{"compound": "chalcopyrite CdSiAs2", "system": "Ga_Cd, doped with 25% gallium", "method": "HSE06", "computed largest spacing between adjacent energy levels near the Fermi level [eV]": 0.506, "computed gap between the highest occupied and lowest unoccupied levels [eV]": 0.000, "observed": "undoped CdSiAs2 (chalcopyrite, I-42d): band gap = 1.55 eV (298 K, direct)"}
{"compound": "BaAl2S2Se2", "space_group": "Cccm, no. 66", "method": "r2SCAN+rVV10", "computed largest spacing between adjacent energy levels near the Fermi level [eV]": 3.643, "computed gap between the highest occupied and lowest unoccupied levels [eV]": 3.643}
{"compound": "HgZn3S4", "space_group": "R3m", "method": "SCAN+rVV10", "computed largest spacing between adjacent energy levels near the Fermi level [eV]": 0.614, "computed gap between the highest occupied and lowest unoccupied levels [eV]": 0.614}
{"compound": "LiScAs2O7", "space_group": "C2, no. 5", "system": "S_O (site 1 of 4), on 1 of 21 sublattice sites", "method": "HSE06", "computed largest spacing between adjacent energy levels near the Fermi level [eV]": 5.095, "computed gap between the highest occupied and lowest unoccupied levels [eV]": 5.095}
{"compound": "SrGe2O5", "space_group": "P-1", "system": "neutral Ge vacancy (site 3 of 3), 48-atom cell", "method": "r2SCAN", "computed largest spacing between adjacent energy levels near the Fermi level [eV]": 1.995, "computed gap between the highest occupied and lowest unoccupied levels [eV]": 0.913}
{"compound": "CsCrVCl6 (cesium chromium vanadium chloride)", "space_group": "P312, no. 149", "method": "WC", "computed largest spacing between adjacent energy levels near the Fermi level [eV]": 0.787, "computed gap between the highest occupied and lowest unoccupied levels [eV]": 0.453}
{"compound": "ordered PtS0.5Se1.5", "system": "neutral Vac_S (site 1 of 2) in a sheet, periodic cell with 36 atoms", "method": "r2SCAN", "computed largest spacing between adjacent energy levels near the Fermi level [eV]": 0.513, "computed gap between the highest occupied and lowest unoccupied levels [eV]": 0.513}
{"compound": "Cd3SSe2", "space_group": "P31m, no. 157", "system": "As_Se (site 2 of 2), on 1 of 12 sublattice sites", "method": "RS-DDH", "computed largest spacing between adjacent energy levels near the Fermi level [eV]": 0.979}
{"compound": "Li2TlBiCl6 (lithium thallium bismuth chloride)", "space_group": "R-3, no. 148", "method": "r2SCAN", "computed largest spacing between adjacent energy levels near the Fermi level [eV]": 3.747, "computed gap between the highest occupied and lowest unoccupied levels [eV]": 3.747}
{"compound": "YAgSnTe3 (yttrium silver tin telluride)", "space_group": "P2_1/m, no. 11", "system": "neutral Y_Ag, periodic cell with 24 atoms", "method": "PBEsol", "computed largest spacing between adjacent energy levels near the Fermi level [eV]": 0.375, "computed gap between the highest occupied and lowest unoccupied levels [eV]": 0.000}
{"compound": "K2TiO3 (potassium titanium oxide)", "space_group": "Cmcm, no. 63", "system": "vanadium substituting for titanium, on 1 of 6 sublattice sites", "method": "r2SCAN+D3(BJ)-ATM", "remark": "doubtful", "computed largest spacing between adjacent energy levels near the Fermi level [eV]": 2.483}
{"compound": "cubic perovskite SrTiO3", "system": "Pd_Ti, on 1 of 8 sublattice sites", "method": "HSE06", "computed largest spacing between adjacent energy levels near the Fermi level [eV]": 2.401, "computed gap between the highest occupied and lowest unoccupied levels [eV]": 2.401, "observed": "undoped SrTiO3 (perovskite, Pm-3m): band gap = 3.25 eV (ellipsometry)"}